Simulation summary

## full-Heusler Ni₂TiSn
GGA-PBEsol results
heat of formation: -0.48 eV per atom
lab value: formation enthalpy = -187 kJ/mol (298 K, direct reaction calorimetry)

## A15 Nb3Ge (Pm-3n)
AM05 results
net magnetization: 0.00 μB/atom

## Dy3Ga5O12 (Ia-3d)
r2SCAN0 results
cell volume per atom: 11.3 Å^3/atom
lab value: volume = 11.65 Å³/atom (300 K, diffraction)

## quartz-type GaAsO₄
B3LYP results
heat of formation: -1.60 eV per atom
lab value: formation enthalpy = -240.6 kcal/mol (298 K)

## cubic BaSnO3 (Pm-3m)
PBE+D3 results
static k value: 22.6
lab value: static permittivity = 18 (perovskite, 298 K)

## Ba3Sr2Ti5O15 (C2/m)
optB86b-vdW results
cell volume per atom: 12.4 Å^3/atom

## hexagonal Na₂O₂ (P-62m)
r²SCAN results
calculated smallest direct band-gap energy Eg,dir: 2.94 eV

## cubic GdB₆ (Pm-3m)
r2SCAN0 results
remark: in its own antiferromagnetic order
net magnetization: 0.00 μB/atom

## Cu3Au-type ScPt₃
vdW-DF-cx results
cell parameter a: 3.960 Å
lab value: a = 3.958 Å (diffraction)

## 1T-TiS₂
vdW-DF3-opt2 results
cell parameter a: 3.383 Å
cell length c: 5.622 Å
lab value: a = 3.408, c = 5.7 Å (hexagonal)

## β-GaS (P63/mmc)
r2SCAN0, Reuss's bound, as under hydrostatic pressure results
bulk modulus: 14 GPa
lab value: bulk modulus = 37 GPa

## tetragonal TiBe₁₂
r2SCAN+rVV10 results
net magnetization: 0.00 μB/atom

## wolframite NiWO₄
r²SCAN results
spin contribution to the Ni magnetic moment: 1.63 μ_B
lab value: ordered moment = 2.25 μB (for Ni, by neutron diffraction, on a single crystal)

## hexagonal CaZnOS (P6₃mc)
GGA-PBE results
cell length c: 11.481 Å
lab value: c = 11.401 Å (hexagonal)

## orthorhombic CsGdZnTe₃ (Cmcm)
HSEsol results
remark: in its own antiferromagnetic order
net magnetization: 0.00 μB/atom

## monoclinic BaGa₂Si₂O₈ (C2/c)
HSE06+D3 results
remark: of the electrons alone, at long wavelengths
refr. index: 1.62
birefringence Δn: 0.0189

## cubic EuF₂ (Fm-3m)
BLYP results
net magnetization: 2.33 μB/atom

## alpha-SnS (Pnma)
RPBE results
heat of formation: -0.40 eV per atom
lab value: formation enthalpy = -100 kJ/mol (298 K)

## beta-K2SO4-type Tl₂SeO₄
HSEsol results
remark: it relaxed far from the starting structure
calculated band gap: 4.48 eV

## FeCr2O4 (Fd-3m)
r2SCAN+D4 results
spin contribution to the Fe magnetic moment: 3.22 μ_B
spin contribution to the Cr magnetic moment: 2.42 μ_B

## hexagonal Er (P6₃/mmc)
r2SCAN+D3 results
cell parameter a: 3.531 Å
cell length c: 5.649 Å
lab value: a = 3.559, c = 5.595 Å (hexagonal close-packed)

## tetragonal LaCuOS (P4/nmm)
r²SCAN results
heat of formation: -2.28 eV per atom

## hcp Co (P6₃/mmc)
revPBE results
net magnetization: 1.64 μB/atom
lab value: saturation moment per atom = 1.7 μB (hcp)

## B2 ScPd
LDA results
heat of formation: -0.92 eV per atom
lab value: formation enthalpy = -178.6 kJ/mol (powder, direct synthesis calorimetry)

## orthorhombic Ca₂CuO₃ (Immm)
GGA-PBEsol results
bulk modulus: 123 GPa

## B2 YMg (Pm-3m)
BLYP results
cell parameter a: 3.828 Å
lab value: a = 3.796 Å (experiment quoted from Pearson's Handbook)

## bismuthinite (Bi₂S₃) (Pnma), structure from r2SCAN with the rVV10 vdW correction
diffusion Monte Carlo results
E_coh: 3.06 eV per atom
lab value: cohesive energy = 2.89 eV per atom (heats of formation)

## hexagonal Fe₂(SeO₃)₃ (P6₃/m)
r²SCAN results
cell volume per atom: 14.3 Å^3/atom
lab value: volume = 14.04 Å³/atom (293 K, diffraction)

## tistarite (Ti₂O₃)
r2SCAN+U results
remark: in its own antiferromagnetic order
net magnetization: 0.00 μB/atom

## Ta2AlC MAX phase (P63/mmc)
PBE+D3 results
cell parameter a: 3.065 Å
cell length c: 13.833 Å
lab value: a = 3.07, c = 13.8 Å (MAX phase)

## inverse Heusler Fe₂CoGa
MS2 results
heat of formation: -0.14 eV per atom

## Ca2Mg5Si8O22(OH)2 (C2/m)
HSEsol results
calculated band gap: 6.88 eV